Calculated properties

r²SCAN run on Fe (111) surface (Fm-3m), 9.8 Å film (remark: doubtful) finished: surface energy γ = 3.0 J/m^2 [experimental value: Fe (Im-3m): mean surface energy 1.95 J/m² (in ultra high vacuum or helium)]
GGA-PBEsol run on ordered Hf0.5Ti0.5O2 (010) surface (P21/m), 7.7 Å film finished: surface energy γ = 0.6 J/m^2
r²SCAN run on Al7Pt3MoW (P312), Ga atom occupying a Pt lattice site (site 2 of 3), 16.7% Ga finished: unit-cell parameter a = 4.942 Å, length of lattice vector c = 8.515 Å, mean dopant–neighbour distance over the 12 closest atoms = 2.790 Å, ΔV/V (per-atom volumes) = 0.288 %
r²SCAN run on Hg3Cd2ZnS3Te3 (Cm), neutral Te antisite on the Hg site (site 1 of 2), 36-atom cell finished: M_tot per cell = 0.000 μB, maximum atom-resolved spin moment = 0.000 μB
MACE-MPA-0 (machine-learned potential) run on Ga4PN2As (Amm2) finished: V/N = 17 Å³ per atom
GGA-PBE run on GaN (10-10) surface, 13.9 Å film finished: electron affinity = 4.2 eV [experimental value: electron affinity 4.06 eV ((10-10) face, scanning tunnelling spectroscopy in vacuum)]
r²SCAN run on Re2C (P63/mmc), Ag atom occupying a Re lattice site, 6.25% Ag finished: unit-cell parameter a = 2.858 Å, length of lattice vector c = 9.908 Å, mean dopant–neighbour distance over the 3 closest atoms = 2.310 Å, ΔV/V (per-atom volumes) = 1.044 %
PET-MAD-S 1.6 (machine-learned potential) run on RhLiRb2Cl6 (P-3m1) finished: enthalpy of formation = -1.7 eV atom⁻¹